## 1:2 ordered perovskite barium magnesium tantalate
DFT-LDA results
lattice constant a: 5.695 Å
lattice constant c: 7.000 Å
measured: a = 5.774, c = 7.095 Å (hexagonal perovskite, ceramic, 298 K)

## Rb2AgVS4 (Fddd, no. 70)
HSEsol results
volume: 27.7 Å³ per atom
measured: volume = 28.16 Å³/atom (diffraction)

## gamma-titanium aluminide
DFT (PBE) results
spin moment of Ti: 0.00 μB

## α-zirconium
r²SCAN+rVV10 results
volume: 23.3 Å³ per atom
measured: volume = 23.28 Å³/atom (diffraction)

## IrAs3 (Im-3)
LAK results
volume: 19.9 Å³ per atom
measured: volume = 18.97 Å³/atom (diffraction)

## β-KBiSe2
PBE0 results
energy of formation: -0.85 eV per atom

## NaV2O4 (C2/c, no. 15)
rVV10 results
energy of formation: -2.39 eV per atom

## olivine-type lithium magnesium phosphate
r2SCAN meta-GGA results
remark: of the electrons alone, at long wavelengths
refractive index: 1.60
birefringence: 0.0201

## EuZn2P2 (P-3m1, no. 164)
HSE06+D3 results
theoretical band gap: 0.49 eV

## orthorhombic SrPbO3 (Pnma)
revTPSS results
lattice constant a: 6.055 Å
lattice constant b: 8.392 Å
lattice constant c: 5.900 Å
measured: a = 5.954 Å (powder, diffraction, on the paper's own axes)

## chalcopyrite CdGeAs2 (I-42d)
HSE06 hybrid DFT results
energy of formation: -0.14 eV per atom
measured: formation enthalpy = -64.8 kJ/mol

## zinc-blende AlAs (F-43m)
PET-MAD, harmonic, on a structure that the potential relaxed and DFT didn't results
TO phonon at Γ: 353 cm⁻¹
measured: zone-centre TO phonon = 10.84 THz, or 361.6 cm⁻¹ (zincblende)

## karelianite (vanadium sesquioxide)
B3LYP results
Debye temperature: 674 K
measured: Debye temperature = 580 K

## pyrophanite (MnTiO3) (R-3)
DFT (PBEsol) results
spin moment of Mn: 3.81 μB
measured: ordered moment = 4.529 μB (for Mn, 5 K, neutron powder diffraction)

## chromium(III) fluoride (R-3c, no. 167)
DFT (PBE) results
energy of formation: -2.65 eV per atom
measured: formation enthalpy = -1174 kJ/mol (298 K)

## C15 TaCo2 (Fd-3m, no. 227)
vdW-DF3-opt2 results
energy of formation: -0.24 eV per atom

## cadmium antimonide (Pbca, no. 61)
HSE06, corrected for spin-orbit coupling results
theoretical band gap: 0.51 eV
measured: band gap = 0.46 eV (298 K)

## lithium hydride (Fm-3m, no. 225)
r2SCAN meta-GGA results
highest phonon at Γ with LO-TO splitting: 1123 cm⁻¹
LO phonon at Γ: 1123 cm⁻¹
measured: zone-centre LO phonon = 1114 cm⁻¹

## LaIr3 (R-3m, no. 166)
BEEF-vdW results
volume: 19.0 Å³ per atom

## Mg2GeSe4 (Pnma, no. 62)
vdW-DF-cx results
lattice constant a: 13.468 Å
lattice constant b: 7.839 Å
lattice constant c: 6.342 Å

## B20 CoSi (P213)
optB88-vdW results
lattice constant a: 4.441 Å
measured: a = 4.447 Å (FeSi type (B20), X-ray diffraction)

## orthorhombic holmium cobaltite
AM05 results
lattice constant a: 5.434 Å
lattice constant b: 7.274 Å
lattice constant c: 5.041 Å
measured: a = 5.416, b = 7.375, c = 5.144 Å (diffraction, on the paper's own axes)

## B2 HfRh
OFR2 results
volume: 16.9 Å³ per atom
measured: volume = 16.80 Å³/atom (diffraction)

## orthorhombic perovskite calcium zirconate
r2SCAN meta-GGA results
volume: 12.9 Å³ per atom
measured: volume = 12.87 Å³/atom (diffraction)